compound; symmetry; system; method; calculated band-gap energy [eV]; experiment
hexagonal strontium nickelate; P6_3/mmc, No. 194; +1.6% biaxial strain in the (11-20) plane; r2SCAN+SOC; 1.6; -
pavonite (AgBi3S5); -; +3% biaxial strain in the (100) plane, other dimensions held; HSE06; 1.1; unstrained AgBi3S5 (C2/m): band gap = 0.6 eV (polycrystal, 295 K, diffuse reflectance absorption edge)
Y2AuAg3; P4mm, No. 99; -; HSE12; 0.0; -
NbMo3Co3; P-6m2; -0.75% uniaxial strain along [11-20]; HSEsol; 0.0; -
Fe2TeSeS2; Pm; +3% biaxial strain in the (100) plane, other dimensions held; HSE06; 0.5; -
Ba8Sn3GeP8; P1; -2.4% biaxial strain in the (001) plane, other dimensions held; HSEsol; 0.7; -
Sr2Ti2Sb2OF2; I4/mmm, No. 139; +2% biaxial strain in the (001) plane; r²SCAN; 0.0; -
CoPdZrSi2; F222, No. 22; I-4m2 order; HSE06; 0.0; -
La2V2B3; C2/m, No. 12; on the lattice of La2V2C3; vdW-DF; 0.0; -
Zr6GaP2; P-62m; -1.5% biaxial strain in the (0001) plane; r2SCAN+D3(BJ)-ATM+SOC; 0.0; -
RbCdSbCl6; P312, No. 149; +2.4% biaxial strain in the (0001) plane, other dimensions held; HSE06; 4.2; -
CdCu3O4; Pm-3n; -; BEEF-vdW; 0.0; -